formula	symmetry	case	functional	remark	result	experimental value
trigonal GeBi4Te7	P-3m1, trigonal	uniaxially strained by -1% along [0001]	WC	-	computed lowest direct band-gap energy E_dir 0.341 eV	unstrained GeBi4Te7 (P-3m1): band gap = 0.22 eV (0 K, intrinsic conductivity against temperature)
LuScO3	I4/mcm	on the lattice of BiScO3	DFT-PBE	-	lowest q = 0 optical phonon frequency ν_opt (minus sign if imaginary) -260.0 cm-1	-
tetragonal ordered Cd0.5Hg0.5I2	P-4m2, tetragonal	-	PBE+D3(BJ)	-	unit cell dimension a 4.401 Å; c-axis length 12.47 Å; ρ_calc 5.642 g/cm3; average nearest-neighbour interatomic distance 2.826 Å	-
monoclinic AgNaO2	C2/m, monoclinic	under +3% shear between [010] and [100]	DFT-PBEsol	without LO-TO splitting	ω_max(Γ) 579 cm-1	-
18R-zinc sulfide	-	uniaxially strained by -1% along [0001]	DFT-PBEsol	-	electron effective mass m* 0.17 mₑ	unstrained ZnS (phase not stated): electron mass = 0.27 m_e (300 K, zincblende and wurtzite not distinguished)
ordered AlTe0.25Se0.25S0.5	-	two-dimensional structure	DFT-r2SCAN	-	computed lowest direct band-gap energy E_dir 1.741 eV	-
LiMg	P4/mmm	on the lattice of LiBi	DFT-r2SCAN	-	electronic DOS in a window of about ±0.2 eV centered on the Fermi energy 0.401 states/eV per atom; Fermi velocity averaged over the Fermi surface 10.17 10⁵ m/s; elastic stiffness c11 33.50 GPa; elastic stiffness c12 -0.41 GPa; elastic stiffness c13 12.47 GPa; elastic stiffness c33 9.75 GPa	-
rhombohedral tantalum ditelluride (TaTe2)	R-3m, rhombohedral	uniaxially strained by -3% along [11-20]	PBE+D3(BJ)	-	average volume per atom 25.4 Å³/atom	unstrained TaTe2 (C2/m): volume = 26.32 Å³/atom (diffraction)
zinc-blende aluminum phosphide	-	uniaxially strained by +3% along [001]	GW (G₀W₀@PBE)	-	computed lowest direct band-gap energy E_dir 3.971 eV	unstrained AlP (F-43m): smallest direct gap = 3.62 eV (experimental value from Madelung's handbook)
monoclinic copper thiophosphate (Cu3PS4)	Pm, monoclinic	-0.8% biaxial strain parallel to (001)	DFT (LDA)	-	average volume per atom 16.5 Å³/atom	unstrained Cu3PS4 (Pmn21): volume = 17.52 Å³/atom (diffraction)
monoclinic TaBiBa2O6	-	+1% biaxial (001) strain at constant perpendicular cell length	PBE0@PBE	-	computed band gap 4.38 eV	TaBiBa2O6 (R-3): band gap = 3.2 eV (film, 40 nm, optical absorption)
NiAs-type SnCu	P63/mmc	-1.5% uniaxial strain along [0001]	DFT-PBE	-	computed band gap 0.00 eV	-
Ca2Si3C	R32	+2.4% uniaxial strain along [1-100]	PET-MAD-S 1.6 (machine-learned potential)	-	average volume per atom 17.8 Å³/atom	-
orthorhombic NbMoHf2O8	Amm2, orthorhombic	-	PW91	-	magnetic moment 0.14 μB per atom	-
rhombohedral Cu3TeS3Cl	R3m, rhombohedral	-0.8% biaxial strain parallel to (0001)	DFT-PBE	-	lowest q = 0 optical phonon frequency ν_opt (minus sign if imaginary) 48.42 cm-1	-
tetragonal CaLi4N2	I4_1/amd, tetragonal	-2.4% biaxial strain parallel to (001)	DFT-PBEsol	-	average volume per atom 12.2 Å³/atom	-
monoclinic zirconium tetrachloride (ZrCl4)	P2/c, monoclinic	under +1.5% shear between [010] and [001]	PBE+D3(BJ)	-	average nearest-neighbour interatomic distance 2.395 Å; minimum first-shell distance around Zr 2.325 Å; largest Zr–ligand distance in the first coordination shell 2.684 Å	-
VNb	P21/m	-	vdW-DF	-	lowest q = 0 optical phonon frequency ν_opt (minus sign if imaginary) 116.1 cm-1	-
WSeO6	P4mm	on the lattice of WMoO6	DFT (LDA)	doubtful	electronic DOS in a window of about ±0.2 eV centered on the Fermi energy 0.355 states/eV per atom	-
Zn2SnGeO6	R3	+3% biaxial strain in the (0001) plane	HSE06@PBE	-	computed band gap 2.55 eV	-
hexagonal ReMoW2S8	P-6m2, hexagonal	-	optB88-vdW	-	electronic DOS in a window of about ±0.4 eV centered on the Fermi energy 0.282 states/eV per atom	-
rhombohedral ordered Zr0.5Ti0.5N	R-3m, rhombohedral	+2% biaxial strain parallel to (0001)	LAK	-	electronic DOS in a window of about ±0.2 eV centered on the Fermi energy 0.377 states/eV per atom	-
orthorhombic ordered PbS0.25Se0.5Te0.25	Pmm2, orthorhombic	-	DFT-PBE	doubtful: it includes the strain energy of another functional's geometry	formation energy -0.48 eV/atom	-
WSeTe	P-6m2	+1.5% biaxial strain in the (0001) plane	rev-vdW-DF2	-	electron effective mass m* 0.45 mₑ	-